Calculated properties

HSE06 gives monoclinic BNO$_{4}$ (space group P2$_{1}$/c) a calculated bandgap of 3.49 eV.
r2SCAN+U gives BiFe3O6 (space group Pc) a net magnetization of 0.00 μB per atom.
a learned potential, Reuss's bound at 300 K, on a structure that the potential relaxed and DFT didn't predicts that α-Al$_{2}$O$_{3}$ (space group R$\bar{3}$c) has a K$_{R}$ (300 K, MLIP) of 254.2 GPa. Experiment gives Al2O3 (R-3c) a bulk modulus of 253 GPa (corundum, isothermal, ruby, powder XRD).
r2SCAN gives hexagonal Zr$_{6}$Pb$_{3}$C$_{2}$O (space group P6$_{3}$/mcm) a crystallographic density D$_{x}$ of 9.11 g cm⁻³, an E$_{hull}$ (compound itself excluded from the hull) of 75 meV/atom, an E$_{coh}$ of 6.05 eV per atom and a DOS at the Fermi level of 0.45 per eV per atom.
r2SCAN gives monoclinic Nb$_{5}$N$_{4}$ (space group Pm) a crystallographic density D$_{x}$ of 7.91 g cm⁻³, an E$_{hull}$ (compound itself excluded from the hull) of 40 meV/atom, an E$_{coh}$ of 6.90 eV per atom and a DOS at the Fermi level of 0.25 per eV per atom.
r2SCAN gives LiAlB4C4 (space group P21/c) a net magnetization of 0.00 μB per atom.
r2SCAN+rVV10 gives triclinic AgTaSb$_{2}$Te$_{6}$ (space group P$\bar{1}$) a crystallographic density D$_{x}$ of 7.25 g cm⁻³, an E$_{hull}$ (compound itself excluded from the hull) of 47 meV/atom, an E$_{coh}$ of 3.38 eV per atom and a DOS at the Fermi level of 0.54 per eV per atom.
r2SCAN gives LiCo2Ga (space group I4/mmm) a bulk elastic modulus of 122 GPa.
r2SCAN+rVV10 predicts that orthorhombic Cr$_{2}$ZrGeTe$_{6}$ (space group Fdd2) has a crystallographic density D$_{x}$ of 6.13 g cm⁻³, an E$_{hull}$ (compound itself excluded from the hull) of 80 meV/atom and an E$_{coh}$ of 3.74 eV per atom.
r2SCAN gives trigonal Zn$_{3}$Mo$_{2}$N$_{4}$ (space group P3m1) a volume of 11.0 Å^3/atom.
r2SCAN gives orthorhombic K$_{2}$LiSb$_{3}$O$_{9}$ (space group Pnn2) a volume of 14.2 Å^3/atom.
r2SCAN+rVV10 predicts that triclinic Bi$_{2}$Sb$_{3}$P$_{3}$ (space group P$\bar{1}$) has a calculated bandgap of 0.00 eV.
r2SCAN gives tetragonal V$_{2}$Pd$_{5}$Cu (space group P4/mmm) a max. atomic moment of 2.15 μ_B, a μ_0M_s of 0.00 T, an absolute value of the spin polarization at E$_{F}$ of 0.00 % and an energy advantage of parallel spin alignment over the best alternative arrangement of -35 meV per magnetic atom.
a learned potential, on a structure that the potential relaxed and DFT didn't gives orthorhombic CsAgI$_{2}$ (space group Cmcm) a mean atomic volume of the structure optimised with a machine-learned potential and not with DFT of 39.13 Å^3/atom, a MLIP formation energy (MLIP-relaxed structure, no DFT relaxation) of -1.048 eV per atom and a ΔE$_{MLIP}$ vs. competing phases (MLIP-relaxed, not DFT-relaxed) of 9 meV/atom.
r2SCAN+rVV10 gives LiCrTe2 (space group Fd-3m) a max. atomic moment of 3.20 μ_B, a μ_0M_s of 0.38 T and an energy advantage of parallel spin alignment over the best alternative arrangement of 11 meV per magnetic atom. Measurements on LiCrTe2 (P-3m1) find an ordered moment of 3.09 μB (for Cr, 1.8 K, neutron powder diffraction).
r2SCAN predicts that the (10$\bar{1}$2) face of hexagonal Sc$_{2}$Be$_{3}$C$_{3}$ (space group P6$_{3}$/mmc) has a surface energy σ of 2.20 J/m².
r2SCAN+U predicts that BaNi2O3 (space group I41/amd) has a bulk elastic modulus of 126 GPa.
r2SCAN+rVV10 predicts that Cu2NiWS5 (space group P3) (remark: the magnetic order is undecided) has a net magnetization of 0.06 μB per atom.
r2SCAN+U gives monoclinic FeMo$_{3}$O$_{6}$ (space group Pc) an E$_{form}$ of -1.86 eV per atom.
r2SCAN predicts that TiNbVIn (space group F-43m) has a max. atomic moment of 2.31 μ_B, a μ_0M_s of 0.17 T and an absolute value of the spin polarization at E$_{F}$ of 100 %.
r2SCAN+U predicts that Ba2CuTaO6 (space group Fm-3m) has a calculated bandgap of 0.90 eV.
r2SCAN gives trigonal Ca(ClO$_{4}$)$_{2}$ (space group P$\bar{3}$) an E$_{form}$ of -0.67 eV per atom. When Ca(ClO4)2 (Pbca) is measured, the formation enthalpy is -176.09 kcal/mol, or -0.69418 eV/atom (298 K).
r2SCAN+rVV10 gives orthorhombic ZnFeAuSe$_{3}$ (space group P222) a volume of 22.8 Å^3/atom.
PBEsol predicts that rhombohedral Ti$_{3}$Mn$_{6}$Al$_{2}$Si$_{2}$ (space group R$\bar{3}$m) has a shear modulus G of 99 GPa and a Young's modulus of elasticity of 257 GPa.